| formula | space group | system | method | remark | result | experiment |
|---|---|---|---|---|---|---|
| Ti3FeRu5Si3 | Imm2 | - | r2SCAN | - | D_calc 8.435 g/cm3; nearest-neighbor distance averaged over all atoms 2.536 Å; a 4.183 Å; unit-cell parameter b 12.55 Å; lattice constant c 5.919 Å; mean bond length at the Fe site for 8-fold coordination 2.534 Å | - |
| TiCo8 | C2/m | - | PBEsol | - | magnetic moment per atom 1.16 μB per atom | - |
| V4AgTe8 | I-4m2 | neutral native vanadium interstitial, 26-atom supercell | r2SCAN | - | DOS within ~0.4 eV of E_F 0.541 states/eV per atom; near-E_F spin polarization 55.70 %; total spin magnetic moment of the cell 17.2 μ_B; highest spin moment of any atom 2.520 μ_B | - |
| BaSrPdGa | R3m | (11-20) surface, 4.4 Å film | r2SCAN | - | surface formation energy 0.54 J m⁻² | - |
| RbCrSe2(11-20) | R-3m | film thickness 7.6 Å | r²SCAN+rVV10 | - | magnetic moment per atom 0.75 μB per atom | - |
| CaRuCoAs2 | I-4m2 | - | PBEsol+DMFT | - | largest screened d-shell local moment in the paramagnetic phase 0.142 μ_B; maximum instantaneous local moment of a d shell 1.445 μ_B; quasiparticle mass enhancement 1.182 | - |
| VW | - | (001) film, about 9 Å thick ({110} on the underlying cubic axes) | PBEsol | - | DOS within ~0.2 eV of E_F 0.909 states/eV per atom | - |
| B8 AlAs | - | - | r2SCAN | - | a 3.757 Å; lattice constant c 5.912 Å; D_calc 4.684 g/cm3; nearest-neighbor distance averaged over all atoms 2.625 Å; mean bond length at the As site for 6-fold coordination 2.625 Å | AlAs (phase not stated): density = 3760 kg/m³ (4 K) |
| CaY2Cu | P4/mmm | Au substitutional on Cu (Au_Cu), sublattice concentration 1/8 | r²SCAN+SOC | - | DOS within ~0.4 eV of E_F 1.020 states/eV per atom | - |
| MgGa2 | I4/mmm | (110) surface, 4.3 Å film | PBEsol+D3(BJ) | doubtful: it includes the strain energy of another functional's geometry | surface formation energy 1.02 J m⁻² | - |
| Cs2SnF6 | Fm-3m | - | r2SCAN | - | compression modulus 16 GPa | - |
| Ta2MoCo9 | P4/mmm | Fe substituting for Co (site 3 of 4), 1 in 36 | r2SCAN | - | energy of substitution 0.57 eV | - |
| ordered In0.5Al0.5S | C2/m | I substitutional on S (I_S) (2-fold site), sublattice concentration 1/16 | optB86b-vdW | - | DOS within ~0.4 eV of E_F 0.061 states/eV per atom | - |
| AuSb | R-3m | Sn substitutional on Sb (Sn_Sb), sublattice concentration 1/14 | GAM | doubtful: it includes the strain energy of another functional's geometry | energy of substitution -0.23 eV | - |
| chalcopyrite CuGaTe2 | I-42d | Cr substituting for Cu, 1 in 10 | HSE06 | - | theoretical widest gap in the density of states around E_F 1.051 eV; theoretical energy gap between occupied and unoccupied states 1.051 eV; total spin magnetic moment of the cell 5 μ_B; highest spin moment of any atom 4.232 μ_B | undoped CuGaTe2 (I-42d): band gap = 1.24 eV (at about 300 K) |
| FeCo2B | Pna21 | - | PET-OMat-S (machine-learned potential) | - | compression modulus 214 GPa | - |
| Na2PbMnCl6 | R3 | Se substitutional on Cl (Se_Cl) (site 1 of 2), sublattice concentration 1/24 | LDA | - | total spin magnetic moment of the cell 19 μ_B; highest spin moment of any atom 4.761 μ_B | - |
| KLaYMnO5 | Imm2 | - | r2SCAN | - | magnetic moment per atom 0.44 μB per atom | - |
| K2PdTe2 | C2/m | neutral He interstitial defect (He_i), 35-atom supercell | r2SCAN | - | largest host-atom relaxation distance 0.199 Å | - |
| AgCu2PS4 | Pmn21 | Au substitutional on P (Au_P), sublattice concentration 1/4 | r2SCAN | - | theoretical widest gap in the density of states around E_F 1.114 eV; theoretical energy gap between occupied and unoccupied states 0.000 eV | - |
| Y6In2CO | Fm-3m | neutral Y monovacancy (V_Y), 30-atom supercell | HSE06 | - | DOS within ~0.4 eV of E_F 0.312 states/eV per atom | - |
| PuOsB4 | Cmmm | (010) surface, 9.4 Å film | HSE06 | not the ground state | DOS within ~0.2 eV of E_F 0.174 states/eV per atom; near-E_F spin polarization 9.06 %; highest spin moment of any atom 4.485 μ_B | - |
| CaNiAl(010) | Pbcm | film thickness 3.7 Å | r2SCAN | - | theoretical bandgap 0.00 eV | - |
| Sr4Ca3 | I4/mmm | - | optB88-vdW | - | DOS within ~0.2 eV of E_F 1.436 states/eV per atom | - |